crystal & symmetry & system & method & remark & result & experiment \\
\hline
Rb4TeSSe4 & Cm, No. 8 & - & HSE06 & - & shortest distance from Te to its first shell of neighbours 2.541 Å; longest distance from Te to its first shell of neighbours 2.541 Å & - \\
C4H4N8 & P21/c, No. 14 & under 1 GPa & r²SCAN+D4 & - & volume 10 Å³/atom & C4H4N8 (P21/c) at ambient pressure: volume = 10.18 Å³/atom (100 K, diffraction) \\
Fe2PtPdNi2 & P4/mmm, No. 123 & - & HSE06 & doubtful: it relaxed to a cell whose proportions differ from the given one's by over 8% & calculated band gap 0.0 eV & - \\
MoSn4C5 & P3m1, No. 156 & - & optB88-vdW & - & volume 16 Å³/atom & - \\
benitoite-type BaSi4O9 & - & - & G0W0+BSE & - & refractive index at 589 nm with excitons 1.689 & - \\
Ba2PdS & R-3m, No. 166 & in the Ba2PdSe lattice & M05 & - & calculated band gap 1.8 eV & - \\
CsGeBiCl6 & P312, No. 149 & in the CsGeBiBr6 lattice & PBEsol & - & mean distance to the nearest neighbour 2.827 Å; mean distance from the Cl site to its 2 nearest neighbours 2.726 Å & - \\
Hg2CdTe3 & I4/mmm, No. 139 & - & r²SCAN & - & lattice constant a 4.277 Å; lattice constant c 18.57 Å; density 8.764 g/cm³; mean distance to the nearest neighbour 3.025 Å & - \\